{"formula": "HfCuSi2", "sg": "P4/nmm", "case": "+1.2% biaxial strain in the (001) plane", "xc": "HSE06", "volume per atom [Å3/atom]": 15.4}
{"formula": "SrBaNH", "sg": "R3m", "xc": "DSH", "computed smallest valence-to-conduction band gap at the same k-point [eV]": 3.204}
{"formula": "Mn2FeHf3Sb6", "sg": "P-31m", "xc": "AM05", "DOS within ~0.4 eV of E_F [states/eV per atom]": 0.717, "spin polarization around the Fermi energy [%]": -19.91, "max. atomic spin moment m_s [Bohr magnetons]": 3.541}
{"formula": "In4Al2AsBi5", "sg": "P3m1", "xc": "r²SCAN", "computed bandgap energy [eV]": 0.00}
{"formula": "In4PNSb2", "sg": "Amm2", "xc": "PET-MAD-S 1.6 (machine-learned potential)", "remark": "without LO-TO splitting", "highest phonon wavenumber at q = 0 (without LO–TO splitting) [cm-1]": 431}
{"formula": "ZnO", "sg": "P63mc", "case": "+1% biaxial strain in the (11-20) plane", "measured": "unstrained ZnO (phase not stated): band gap = 3.25 eV (host of activated phosphor)", "xc": "r2SCAN0", "computed bandgap energy [eV]": 3.42}
{"formula": "SrCdOTe", "sg": "P63mc", "xc": "HISS", "Debye temperature from elastic constants [K]": 225.5}
{"formula": "TiPt2", "sg": "I4/mmm", "xc": "PBEsol", "volume per atom [Å3/atom]": 15.3}
{"formula": "Cd3SeTe2", "sg": "C2/c", "xc": "HSE06", "remark": "doubtful: it includes the strain energy of another functional's geometry", "E_f [eV/atom]": -0.46}
{"formula": "LaScOTe2", "sg": "P4/nmm", "xc": "PBEsol", "remark": "doubtful", "DOS within ~0.4 eV of E_F [states/eV per atom]": 0.253}
{"formula": "4H-Ag", "sg": "P63/mmc", "case": "biaxial ε_∥ = -2%, (0001) plane", "xc": "LDA", "DOS within ~0.2 eV of E_F [states/eV per atom]": 0.265, "Fermi velocity averaged over the Fermi surface [10⁵ m/s]": 13.81, "average in-plane normal stress (+ tensile, − compressive) [GPa]": -4.811}
{"formula": "AlCoRhNi", "sg": "Pmmm", "xc": "N12", "remark": "doubtful: the cell and its end members may not have kept one structure", "AlCo2Ni–AlRh2Ni mixing energy (P4/mmm endmembers as reference) [meV atom⁻¹]": 44.02}
{"formula": "Sr2Ca2Sb2S", "sg": "I4/mmm", "xc": "r²SCAN", "harmonic average of the effective mass of holes over crystal directions [m_e]": 0.407}
{"formula": "AuSn", "sg": "P6/mmm", "case": "constrained to the CuSn lattice", "xc": "vdW-DF2", "remark": "doubtful", "DOS within ~0.2 eV of E_F [states/eV per atom]": 0.459}
{"formula": "In2PBi", "sg": "R3m", "xc": "r²SCAN", "remark": "doubtful: differences from other cells or methods may come from unequal k-meshes, smearings or other settings; without LO-TO splitting", "highest phonon wavenumber at q = 0 (without LO–TO splitting) [cm-1]": 308}
{"formula": "CoSi", "sg": "Pnma", "case": "+1% strain along [010], no Poisson relaxation", "xc": "r²SCAN", "min. optical phonon freq. at Γ (imag. as negative) [cm-1]": 153.7}
{"formula": "Hf3Mo2Pd", "sg": "P4/mmm", "xc": "r²SCAN", "ab-plane electron-phonon resistivity at 300 K [μΩ-cm]": 24.64, "c-axis resistivity due to electron-phonon scattering at 300 K [μΩ-cm]": 44.51, "electron-phonon coupling constant λ": 0.685, "mean free path of electrons at 300 K [nm]": 3.784}
{"formula": "TiTaVC2", "sg": "C2", "xc": "rMS-RPBEl", "computed bandgap energy [eV]": 0.00}
{"formula": "Ca2CuO3", "sg": "Immm", "case": "-3% axial strain in the [100] direction", "measured": "Ca2CuO3 (Immm): a = 3.259, b = 3.779, c = 12.239 Å (diffraction, on the paper's own axes); unstrained Ca2CuO3 (Immm): density = 4.28 g/cm³ (single crystal, directly measured density)", "xc": "r²SCAN", "lattice parameter a [Å]": 3.150, "unit-cell edge length b [Å]": 3.794, "unit cell dimension c [Å]": 12.15, "calculated density [g/cm^3]": 4.383, "avg. NN distance r_NN [Å]": 2.053, "minimum distance from Cu to its nearest neighbors [Å]": 1.897}
{"formula": "SnSi", "sg": "Cm", "xc": "r²SCAN", "maximum phonon frequency at Γ (simulation cell) [cm-1]": 467.1}
{"formula": "NiSi2", "sg": "Fm-3m", "case": "biaxial ε_∥ = +0.75%, (110) plane", "measured": "unstrained NiSi2 (C1 (CaF2 type), Fm-3m): density = 4.84 g/cm³", "xc": "r²SCAN", "calculated density [g/cm^3]": 4.844, "avg. NN distance r_NN [Å]": 2.333, "minimum distance from Si to its nearest neighbors [Å]": 2.333, "distance from silicon to the furthest atom in its first coordination sphere [Å]": 2.344, "out-of-plane strain normal to (110) [%]": -0.567}
{"formula": "MgGa2TiO6", "sg": "R3", "xc": "MACE-MPA-0 (machine-learned potential)", "E_f [eV/atom]": -2.51}
{"formula": "Sr4Ir2Pt2C3N", "sg": "Fmmm", "xc": "r²SCAN", "DOS within ~0.4 eV of E_F [states/eV per atom]": 0.333}
{"formula": "Ta4VCN4", "sg": "P3m1", "xc": "MACE-MPA-0 (machine-learned potential)", "volume per atom [Å3/atom]": 10.6}